Calculated properties

compound  space group  functional  result  measured
CuNaRb2S2  C2/c  r²SCAN  crystal density 3.03 g/cm3; E_hull (compound itself excluded from the hull) 21 meV/atom; cohesive energy Ec 3.11 eV/atom  -
Ta2Sn3HgBa6O18  I4/m  r²SCAN  crystal density 7.71 g/cm3; E_hull (compound itself excluded from the hull) 31 meV/atom; cohesive energy Ec 5.64 eV/atom  -
Pr4Sc3Rh5O18  P21/c  r²SCAN, of the electrons alone, at long wavelengths  index of refraction 2.785; linear birefringence 0.321  -
Ga4CaO7  C2/c  r²SCAN+rVV10  V/N 13.4 Å³/atom  volume = 13.36 Å³/atom (diffraction)
Fe2Se3  Imm2  r²SCAN  me* 2.18 m0  -
WTe2  P63/mmc  HSE06+D3  formation energy -0.13 eV/atom  WTe2 (Pmn21): formation enthalpy = -38 kJ/mol, or -0.131 eV/atom (single crystal, 298.15 K, fluorine combustion calorimetry)
VLaN3  P1  r²SCAN  calculated band-gap energy 0.88 eV  -
Mg2AuAl3  Cmcm  r²SCAN, from the optical spectrum  Drude plasma frequency 6.00 eV  -